Computed values

AuAlTi2O6 in Pmm2
functional: DFT-PBEsol
remark: doubtful
hole conductivity effective mass (directional harmonic mean): 6.546 m_0

ScHf₂Nb in Pmm2
functional: DFT (LDA)
DOS within ~0.2 eV of EF: 0.975 states/eV per atom
mean Fermi velocity ⟨vF⟩: 2.859 10⁵ m/s

Zn2SeTe in P3m1, -0.75% biaxial strain in the (11-20) plane
functional: HSE06@PBE
calculated bandgap: 1.21 eV
experiment: unstrained ZnSe0.5Te0.5 (alloy, F-43m): band gap = 2.12 eV

cubic KNbO₃, +2.4% uniaxial strain along [111]
functional: DFT-r2SCAN
volume per atom: 12.9 Å^3/atom
experiment: unstrained KNbO3 (P4mm): volume = 12.98 Å³/atom (diffraction)

VMoN₂ in P3m1
functional: DFT-PBE
DOS within ~0.2 eV of EF: 0.427 states/eV per atom

NaCl-type TlI
functional: DFT-PBEsol
lattice parameter along the a axis: 6.870 Å
crystallographic density Dx: 6.785 g/cm³
average nearest-neighbor distance: 3.435 Å
experiment: TlI (phase not stated): density = 7.1 g/cm³ (one of two forms listed, form not named)

Pb₂TiSiO₆ in P4/mmm
functional: DFT-PBEsol
bulk modulus B: 197 GPa

C, sheet, +2% uniaxial strain in its plane, at right angles to a shortest lattice vector, other dimensions held
functional: PET-MAD-S 1.6 (machine-learned potential)
remark: without LO-TO splitting
highest optical phonon frequency at Γ: 1353 1/cm

MgHfSb2 in R-3m
functional: DFT (LDA)
DOS within ~0.2 eV of EF: 0.332 states/eV per atom
mean Fermi velocity ⟨vF⟩: 5.986 10⁵ m/s

Ru3Co2Cu in Pm, -2% uniaxial strain along [010]
functional: DFT-PBE
DOS within ~0.2 eV of EF: 1.290 states/eV per atom
electron spin polarization in an energy window around EF: -20.40 %
maximum spin magnetic moment on a single atom: 1.368 Bohr magnetons
strain-induced change in total energy: 4.579 meV per atom
uniaxial stress (tension positive): -6.080 GPa

LaYAl2O6 in P4/mmm
functional: SevenNet-0 (machine-learned potential)
E_f: -3.28 eV per atom

thiospinel CuV₂S₄
functional: DFT (LDA)
DOS within ~0.4 eV of EF: 0.830 states/eV per atom
electron spin polarization in an energy window around EF: 63.04 %
maximum spin magnetic moment on a single atom: 1.536 Bohr magnetons

PbHgSe2 in R-3m, at 1.5 GPa
functional: DFT-PBE
remark: doubtful
DOS within ~0.2 eV of EF: 0.171 states/eV per atom

GeZr₂O₆ in Immm
functional: SevenNet-l3i5 (machine-learned potential)
E_f: -2.49 eV per atom

La₂Ta₂O₉ in C2/m
functional: DFT-PBEsol
lattice parameter along the a axis: 15.49 Å
b-axis length: 3.878 Å
c lattice constant: 6.685 Å
crystallographic density Dx: 6.827 g/cm³
average nearest-neighbor distance: 2.004 Å
angle between the a and c axes of the conventional cell: 108.3 deg

RbCd₂AsS in I4̄m2
functional: DFT-PBE
volume per atom: 33.0 Å^3/atom